Calculated properties

## FePd₇ [Fm3̄m]
PBEsol results
net magnetization: 0.65 μB per atom

## LiO₄Re [I4₁cd]
PBEsol results
polycrystalline shear modulus in the Voigt-Reuss-Hill approximation: 10.01 GPa
modulus of elasticity (Hill average): 26.61 GPa
C11: 36.38 GPa
C12: 14.65 GPa
C13: 24.16 GPa

## AsRuS [P2₁]
PBEsol results
formation energy: -0.58 eV/atom

## KO₈S₂Sc [C2/m]
PBEsol results
photon energy at which the absorption coefficient reaches 10 μm⁻¹: 4.827 eV
reflectance at 589 nm: 7.003 %
refractive index at 589 nm: 1.720
extinction coefficient at 589 nm: 0.000
refractive index at 193 nm: 1.982
extinction coefficient at 193 nm: 0.204
observed: KO8S2Sc (phase not stated): refractive index = 1.528 (single crystal, at 589 nm, in the basal plane, crystals regarded as uniaxial positive)

## C₁₂H₁₈Cd₂Cl₄N₆Se₂ [P1̄]
vdW-DF3-opt2 results
remark: doubtful
CBM effective mass: 2.88 m_0

## Hf2NiSi2 [C2/m]
SOGGA11 results
formation energy: -0.80 eV/atom

## Ga4Si2TeSe [I-4], at 2 GPa
HSE06 results
volume change: -3.069 %

## Ni₃Rh₃Ti₂ [R3̄m]
PET-OMat-S (machine-learned potential) results
C44: 97.10 GPa
Poisson's ratio (Voigt–Reuss–Hill average): 0.281
longitudinal wave speed cL in a polycrystal: 6.223 km s⁻¹
transverse sound velocity vt of the polycrystalline aggregate: 3.433 km s⁻¹
elastic-constant Debye temperature TD: 483.3 K

## Ag₅Mg₃ [C2/m]
PET-OMAD-S (machine-learned potential) results
polycrystalline shear modulus in the Voigt-Reuss-Hill approximation: 28.64 GPa
modulus of elasticity (Hill average): 76.50 GPa
Poisson's ratio (Voigt–Reuss–Hill average): 0.336
longitudinal wave speed cL in a polycrystal: 3.969 km s⁻¹
transverse sound velocity vt of the polycrystalline aggregate: 1.975 km s⁻¹
elastic-constant Debye temperature TD: 255.1 K

## AgAlS₂ [P3m1]
PBEsol results
average volume per atom: 17.9 Å³ per atom
observed: volume = 18.14 Å³/atom (diffraction)

## C₁₀H₁₀Br₂N₂Pd [C2/m]
r2SCAN+rVV10 results
lattice constant a: 7.368 angstrom
lattice constant b: 14.62 angstrom
lattice constant c: 5.443 angstrom
ρ: 2.408 g/cc
average nearest-neighbor distance: 1.252 angstrom
conventional unit cell angle β: 92.97 degrees

## Nb₂Os₃Sn₂ [R3m], [0001] axis strained uniaxially by -2%
PBEsol results
elastic strain energy: 6.111 meV/atom
applied uniaxial stress (σ > 0 for tension): -5.577 GPa

## RaMgSbH [P3m1]
DD-RSH-CAM results
calculated band-gap energy: 2.35 eV

## C₂₆H₈Cl₂F₁₄N₂O₄ [P1̄]
r2SCAN+D3(BJ) results
formation energy: -0.76 eV/atom

## SeZn [R3̄m]
rev-vdW-DF2 results
calculated band-gap energy: 1.50 eV
observed: SeZn (sphalerite, F-43m): band gap = 2.58 eV (at Γ)

## HfNbPtS₆ [P3m1]
LDA results
near-Fermi-level density of states (DOS, window half-width ≈ 0.2 eV): 0.288 states/eV per atom

## Bi₂MgO₆ [P4̄2₁m]
B1WC results
remark: doubtful
calculated minimum direct band gap: 0.334 eV
observed: Bi2MgO6 (P42/mnm): band gap = 1.8 eV (approximate, n-type conducting)

## Rh3NiAl6 [Amm2]
HSE06 results
near-Fermi-level density of states (DOS, window half-width ≈ 0.2 eV): 0.349 states/eV per atom

## Al6Si5 [R-3c]
PBEsol results
CBM effective mass: 0.25 m_0

## Al₅Mn₄Ni [P4/mmm], +1% biaxial strain parallel to (100)
PET-OMat-S (machine-learned potential) results
average volume per atom: 13.2 Å³ per atom

## Pb₂SSe₃Zn₂ [P3m1]
HSE06 results
calculated minimum direct band gap: 1.961 eV

## Lu2S2Te [P-3m1]
r2SCAN results
calculated band-gap energy: 1.82 eV

## CaCu₂LaSi₄ [Amm2]
HSE12 results
calculated band-gap energy: 0.00 eV

## Ba2Cu2AsSbF2 [P4mm], +2.4% biaxial strain in the (001) plane
PET-MAD-S 1.6 (machine-learned potential) results
average volume per atom: 22.0 Å³ per atom

## Mo2S2SeTe, sheet, +2.4% biaxial strain in its plane
GW (G0W0@r2SCAN) results
absorptance of the freestanding film at 589 nm: 5.314 %
absorptance of the freestanding film at 193 nm: 15.17 %

## CIN [Pmmn], at 1.5 GPa
PBEsol+D3(BJ) results
calculated minimum direct band gap: 3.310 eV

## Al2Se3S2 [Cm], -2% uniaxial strain along [010]
PET-OMAD-S+D3(BJ) (machine-learned potential) results
elastic strain energy: 3.021 meV/atom
applied uniaxial stress (σ > 0 for tension): -2.352 GPa

## C6H3F3 [C2/c], at 1.5 GPa
rVV10 results
calculated band-gap energy: 4.17 eV

## FePdS₂ [P6̄m2], under 4 GPa pressure
PBEsol results
remark: doubtful
spin-orbit-induced magnetic anisotropy energy (positive for an easy axis): -0.034 meV/atom

## Al₃As₄Ga₄N₃ [Imm2]
revTPSS results
remark: doubtful: it includes the strain energy of another functional's geometry
formation energy: -0.29 eV/atom

## MgNb₂O₅ [Cmcm]
HSE06 results
formation energy: -2.66 eV/atom

## CdF₆Hf [P4/mmm], -2.25% biaxial strain in (001), no Poisson relaxation
r2SCAN results
refractive index at 193 nm: 1.659
extinction coefficient at 193 nm: 0.147